Computed values

Calculations on Ta2WS6 (P63/mcm) with r2SCAN yield a density of 6.86 g/cm³, an energy above competing phases of 18 meV/atom, a cohesive energy of 5.71 eV/atom and a states at Fermi level of 0.51 per eV per atom.

With HSE06+D3, we obtain for Cs4Li3MgBiTe3 (C2/m) a volume of 33.0 Å³/atom.

With r²SCAN+U, we obtain for Mn2Cr5SbO12 (P-3m1) a bulk modulus of 178 GPa.

Calculations on Si3O3N2 (Cmc21) with HSE06 yield a computed least direct gap of 6.64 eV.

Calculations on Mg3BeGa5 (P321) with r2SCAN yield an energy of formation of -0.09 eV/atom.

With r2SCAN, we obtain for BaAc9Ge2S8 (P4/nmm) an energy of formation of -2.08 eV/atom.

Calculations on CuSeO4 (copper selenate) (P-1) with r²SCAN+U+rVV10 yield an energy of formation of -0.75 eV/atom. As measured, CuSeO4 (phase not stated) has a formation enthalpy of -480.33 kJ/mol (single crystal, 298 K, solution calorimetry).

With PBEsol, we obtain for a (110) slab of karrooite (magnesium dititanate) a surface energy of 0.79 J/m2.

With r²SCAN+rVV10, we obtain for Rh5CuIn6 (P-3m1) a volume of 16.3 Å³/atom.

Calculations on Lu2Ni2O7 (C2/m) with r²SCAN+U yield a density of 6.38 g/cm³ and an energy above competing phases of 333 meV/atom.

With r²SCAN+rVV10, we obtain for PbSeO4 (lead selenate) (C2/c) an energy of formation of -1.08 eV/atom. Experimentally, PbSeO4 (P21/c) has a formation enthalpy of -622.3 kJ/mol (powder, 298 K, precipitation calorimetry).

Calculations on ordered Cs0.5Rb0.5CO2 (Pmc2_1) with HSE06 yield a computed band gap of 4.73 eV.

With r²SCAN+rVV10, we obtain for KPt2ZnGa2 (P4/nmm) a density of 8.60 g/cm³, an energy above competing phases of 70 meV/atom, a cohesive energy of 3.95 eV/atom and a states at Fermi level of 0.28 per eV per atom.

With r2SCAN, we obtain for Lu2Mg5O8 (I4/mmm) a net moment of 0.00 μB/atom.

Calculations on Sr15SnW8O40 (P1) (carriers: both) with HSE06 (remark: or more) yield an electron mass in HSE06, in the heaviest direction of 50 mₑ and a hole mass in HSE06, in the heaviest direction of 50 mₑ.

With r²SCAN+rVV10, we obtain for NaPb6GdTh8Cl48 (P-3) a shear modulus of 8 GPa and a Young's modulus of 22 GPa.

Calculations on WNiB (Pnma) with r2SCAN yield a bulk modulus of 336 GPa.

Calculations on Cr3SnN (P-4m2) with r2SCAN (remark: the magnetic order is undecided) yield a net moment of 0.00 μB/atom.

With r2SCAN, we obtain for the (100) TlNbB2O6 surface (Pna2_1) an ionization energy of 6.97 eV.

With r2SCAN, we obtain for La2O3 (lanthanum oxide) (Pnma) a computed least direct gap of 4.69 eV. In experiments on La2O3 (C-form, Ia-3), the optical gap is 5.6 eV (film, onset of strong absorption, UV absorption edge).

Calculations on CsSc3Th2S6 (P-3m1) with r2SCAN yield a density of 5.78 g/cm³, an energy above competing phases of 47 meV/atom, a cohesive energy of 5.55 eV/atom and a states at Fermi level of 0.41 per eV per atom.

Calculations on the hydrogen interstitial in TiBe2C2 (P-3m1) with r2SCAN yield a binding energy of one added H atom of -1.00 eV, a volume that one added H atom takes up of 2.9 Å³ and a change of the cell's net moment with one H atom added of 0.00 μB.

Calculations on Mo2GaB2 (I-4m2) with r2SCAN yield a density of 8.50 g/cm³, an energy above competing phases of 41 meV/atom, a cohesive energy of 5.68 eV/atom and a states at Fermi level of 0.25 per eV per atom.

With r2SCAN, we obtain for Sr5CuIr4O18 (P1) a volume of 14.3 Å³/atom.